First-principles data

When vacancy-ordered double perovskite rubidium hexabromostannate [#225] is calculated with CHGNet 0.3.0+D3(BJ) (machine-learned potential), the atomic volume is 33.8 Å^3/atom.

We ran GGA-PBEsol on In2Ga2P3As [R3m] and found that its atomic volume is 23.3 Å^3/atom.

When SrAgSeH [P4/nmm] (on the lattice of SrAgSeF) is calculated with HSE06@PBE, the theoretical band gap Eg is 2.00 eV.

We ran LDA on rocksalt indium arsenide (+1.6% (111) biaxial strain, out-of-plane dimension fixed) (remark: without LO-TO splitting) and found that its highest-frequency Γ mode without LO–TO splitting is 116 cm-1. As measured, unstrained InAs (F-43m) has a highest zone-centre phonon of 217 cm⁻¹ (at room temperature, by Raman scattering).

When R8 silicon [#148] ((0001) in-plane biaxial strain of +0.5%) is calculated with spline MEAM (force field) (remark: doubtful: this method may have relaxed the cell to another structure than the given one), the frequency of the lowest Γ-point optical mode (negative values denote imaginary frequencies) is 119.7 cm-1.

When MnCoNi6 [P4/mmm] (+3% biaxial strain in the (001) plane) is calculated with MACE-MPA-0 (machine-learned potential), the total energy per atom referenced to zero strain is 14.93 meV atom⁻¹ and the average in-plane stress (tensile positive) is 6.471 GPa.

We ran GGA-PBE on BaNCTeCl [P21/m] (-2.4% biaxial strain in the (100) plane) and found that its atomic volume is 27.6 Å^3/atom.

When CuPt-ordered GaAlAs2 [R3m] (+1.5% uniaxial strain along [0001], other dimensions held) is calculated with GGA-PBEsol, the frequency of the lowest Γ-point optical mode (negative values denote imaginary frequencies) is 65.01 cm-1.

When GaTlF4 [#119] is calculated with r²SCAN, the θD from elastic constants is 172.8 K.

We ran GGA-PBEsol on AlCo2Ti [#123] (uniaxial ε_[001] = -2.4%, ε⊥ = 0) and found that its average distance from each atom to its closest neighbor is 2.483 angstrom, its shortest Ti–X distance (X in the first shell) is 2.483 angstrom and its distance from titanium to the furthest atom in its first coordination sphere is 2.931 angstrom.

We ran rSCAN on an atomically thin sheet of CdSnS2 (with the lattice vectors of SnCdSe2) (remark: doubtful) and found that its electron affinity χ is 4.29 eV.

When Nb3Mn3YGe6 [#183] is calculated with PET-OMat-S (machine-learned potential), the formation enthalpy is -0.33 eV atom⁻¹.

When RbZnVF6 [Imma] is calculated with PBE+U, the theoretical band gap on the k-point mesh, which may exceed the true gap (0 if below 0.1 eV) is 2.34 eV.

We ran GGA-PBEsol on PtScMgSi [#186] and found that its DOS within ~0.2 eV of EF is 0.294 states/eV per atom.

We ran r²SCAN on Mn3Al2VO8 [C2/m] and found that its total magnetic moment per atom is 0.26 μB/atom.

We ran GGA-PBEsol on CrTa [Cmmm] (on the lattice of GaTa) and found that its DOS within ~0.2 eV of EF is 1.099 states/eV per atom, its average band velocity magnitude at EF is 4.096 10⁵ m/s and its max. atomic spin moment ms is 0.000 μB.